half-Heusler MgPtSb, (1 0 0)-oriented surface
functional: DFT-r2SCAN
work function Φ: 4.49 eV

LiVP2O7 (P21)
functional: r²SCAN+rVV10
ρ: 3.02 g/cc
energy relative to the most stable decomposition products: -13 meV atom⁻¹
cohesive energy per atom: 5.62 eV atom⁻¹

Al2 Ga1 N3 (Cmc2_1, #36)
functional: r²SCAN+rVV10
computed energy gap: 3.99 eV
experiment: Al2 Ga1 N3 (alloy, P63mc): band gap = 4.87 eV (film, optical transmittance and reflectance)

GdAlO3 perovskite (Pnma, #62), temperature: 300, grain: 20, mass of: Al, mass: 45.0
functional: Boltzmann equation in r²SCAN, with Al's mass set to 45
remark: without scattering by spins
orientation-averaged phonon thermal conductivity at 300 K from the Boltzmann transport equation using r²SCAN and a modified mass for one element: 9.14 W/m-K
r2SCAN Boltzmann-transport lattice thermal conductivity κl along the best-conducting direction at 300 K after mass substitution on one element: 10.19 W/m-K
lattice thermal conductivity along the least conductive direction at 300 K (BTE, r2SCAN, one element's atomic mass modified): 7.76 W/m-K
κL,max/κL,min at 300 K (r²SCAN, BTE, mass of one element modified): 1.31
κ_lat (avg., isotopically pure, 300 K, r2SCAN-BTE, mass of one element modified): 9.21 W/m-K
κph,a (300 K, r2SCAN BTE, modified mass for one atomic species): 7.76 W/m-K

Rh7B3 (P63mc), (10-12) surface
functional: DFT-r2SCAN
surface energy per unit area: 2.24 J m⁻²

F6 Mn1 Sn1 (R-3, #148)
functional: Boltzmann equation in r²SCAN+rVV10
off-diagonal share of the lattice thermal conductivity at 300 K from r2SCAN Boltzmann transport: 8.49 %
mean phonon Γ/ω at 300 K (r2SCAN BTE): 3.59 %

Hg1 Se2 Y3 (Immm, #71)
functional: the Boltzmann equation for a metal (on r²SCAN's electron-phonon coupling, with PBEsol's spin-orbit correction)
electron mean free path λ at 300 K (r2SCAN, with any SOC correction): 7.3 nm
resistivity due to electron-phonon scattering at 300 K: 42.02 micro-ohm cm
r2SCAN resistivity of a square wire of width 8 nm at 300 K, including any spin-orbit correction: 53.9 micro-ohm cm
electron transport relaxation time τtr at 300 K (Drude model, r2SCAN, incl. any SOC correction): 14.4 fs
maximum-to-minimum directional resistivity ratio from r2SCAN with any spin-orbit coupling correction: 1.38
phonon-limited resistivity at 300 K along the most conductive direction (r2SCAN, with any spin-orbit correction): 36.25 micro-ohm cm

CuCrO2 (R-3m)
functional: Boltzmann equation in r²SCAN+U
proportion of κ_lat due to intermode phonon tunnelling at 300 K (Boltzmann transport, r²SCAN+U): 0.23 %
mean fractional linewidth ⟨Γ/ω⟩ at T = 300 K from the r2SCAN+U phonon Boltzmann equation: 1.06 %

CuCd2BSe4 (I-4), (102) surface
functional: DFT-r2SCAN
surface energy per unit area: 0.33 J m⁻²

Au2 Ca1 O4 (I4_1/a, #88)
functional: r²SCAN+U
E_f: -1.32 eV atom⁻¹

Au6 Ge3 Sr2 (R-3c, #167)
functional: phonons alone in r²SCAN, at 300 K
electronic mean free path ℓ at T = 300 K calculated with r²SCAN: 2.6 nm

As2 Se2 Te1 (R3m, #160)
functional: r²SCAN+rVV10
net magnetization: 0.00 μ_B/atom

Fe1 O6 Sb1 Zr1 (P312, #149)
functional: DFT-r2SCAN
E_f: -2.27 eV atom⁻¹

β-BaVSi2O7
functional: Meep, on r²SCAN+U with the gap of HSE06
wire-grid PER at 365 nm: 0.0 dB
WGP transmittance at 365 nm: 96 %

ordered Hg0.75Cd0.25Te (P-43m, #215)
functional: Boltzmann equation in r²SCAN+rVV10
wave-like tunneling fraction of the lattice thermal conductivity at 300 K from r2SCAN with van der Waals corrections: 14.77 %
mean relative phonon linewidth at 300 K (dispersion-corrected r2SCAN): 6.4 %

I2 Nb1 Se2 (C2/m, #12)
functional: AMSET without the carriers' screening of phonons (r²SCAN's bands fitted to HSE06's, with spin-orbit coupling)
hole mobility at 600 K (AMSET): 4 cm²/(V s)
p-type PF_max (AMSET, 600 K): 5.2 μW/(cm K²)
AMSET-predicted Seebeck coefficient α at nh = 10¹⁹ cm⁻³ and T = 600 K: 537 uV/K
ZT_max (p-type, T = 600 K, κph assumed): 0.29
μh (AMSET, 600 K, second-best axis): 5 cm²/(V s)
hole POP scattering rate at 600 K (undoped crystal): 139.8 per ps